r²SCAN + SOC gives n-type conduction in strontium hafnate (#74) a maximum PF/τ at 300 K of 5.9 ×10¹⁰ W/(m K² s), a maximum PF/τ at 600 K of 24 ×10¹⁰ W/(m K² s) and a maximum PF/τ at 900 K of 50 ×10¹⁰ W/(m K² s).
r²SCAN + SOC gives valence-band holes in ZnInAlO4 (#63) a maximum power factor divided by relaxation time at 300 K with a Seebeck coefficient magnitude of at least 100 μV/K of 10 ×10¹⁰ W/(m K² s).
r2SCAN gives ZnGaON (Pmc21) a vibrational Helmholtz free energy at 50 K of 67 meV/atom, a vibrational Helmholtz free energy at 100 K of 66 meV/atom, a vibrational Helmholtz free energy at 200 K of 57 meV/atom, a vibrational Helmholtz free energy at 298 K of 40 meV/atom, a vibrational Helmholtz free energy at 600 K of -46 meV/atom and a vibrational Helmholtz free energy at 1000 K of -215 meV/atom.
r²SCAN+U predicts that Mg5CoO6 (#12) (at T = 600 K) has a κ_L along a of 12 W/(m K), a b-direction phonon thermal conductivity k_ph of 11 W/(m K) and a c-axis lattice thermal conductivity of 12 W/(m K).
HSE06 + SOC gives n-type conduction in double perovskite Ba2ScSbO6 a 900 K Seebeck coefficient when doped to 1e+18 carriers per cubic centimeter of -666 uV/K, a 900 K Seebeck coefficient when doped to 1e+19 carriers per cubic centimeter of -468 uV/K, a 900 K Seebeck coefficient when doped to 1e+20 carriers per cubic centimeter of -274 uV/K and a 900 K Seebeck coefficient when doped to 1e+21 carriers per cubic centimeter of -111 uV/K.
r²SCAN + SOC gives n-type conduction in strontium disulfide (#140) a maximum PF/τ at 300 K of 26 ×10¹⁰ W/(m K² s), a maximum PF/τ at 600 K of 78 ×10¹⁰ W/(m K² s) and a maximum PF/τ at 900 K of 120 ×10¹⁰ W/(m K² s).
r2SCAN gives NbP2S8 (#118) a powder SHG coefficient of 1.47 pm/V, a maximum second-order NLO coefficient d for co-polarized fundamental and SH waves of 2.01 pm/V and a Miller's rule coefficient Δ of 0.025 pm/V.
r2SCAN gives SrZnV2O7 (#14) (at T = 300 K) a frequency at which the normalised accumulated lattice thermal conductivity for 100 nm crystallites reaches 50% of 55 cm^-1 and a frequency at which the normalised accumulated lattice thermal conductivity for 100 nm crystallites reaches 90% of 171 cm^-1.
HSE06 predicts that Sr2SiSe4 (#11) has an electronic contribution to the dielectric constant of 5.06, an index of refraction (n) of 2.25, an optical birefringence of 0.027, a sub-gap reflectivity R of 0.148 and an electronic polarizability volume of 26.4 Å³ per formula unit.
r2SCAN gives Ti5C4O (R-3m) a temperature coefficient of resistance (TCR) at 300 K of 0.45 % per K, an electrical resistivity at 77 K of 5.1 μΩ·cm, a ρ_wire (8 nm, 300 K, best of three axes) of 68 μΩ·cm, a current-weighted average electron MFP ⟨ℓ⟩ at 300 K of 2.0 nm, a transport relaxation time τ_tr (Drude model, 300 K) of 4.5 fs and an electronic thermal conductivity from the Wiedemann–Franz law at 300 K of 9.9 W/(m K).
r2SCAN gives Ba2TiSi2O8 (P4bm) (remark: signs depend on the cell's orientation) a piezoelectric strain coefficient d15 of 43.9 pC/N, a piezoelectric strain coefficient d31 of -1.0 pC/N and a piezoelectric strain coefficient d33 of 7.5 pC/N. Measurements on Ba2TiSi2O8 (P4bm) find a piezoelectric coefficient d15 of 17.5 pC/N (fresnoite, single crystal), a piezoelectric coefficient d31 of 5.1 pC/N (fresnoite, tetragonal, single crystal) and a piezoelectric coefficient d33 of 4 pC/N (roughly, by the IEEE standard method, on a single crystal).
r2SCAN predicts that Mg2AlTaN4 (Pmn21) (at 300 K) has a frequency at which the normalised accumulated lattice thermal conductivity for 100 nm crystallites reaches 50% of 109 cm^-1 and a frequency at which the normalised accumulated lattice thermal conductivity for 100 nm crystallites reaches 90% of 310 cm^-1.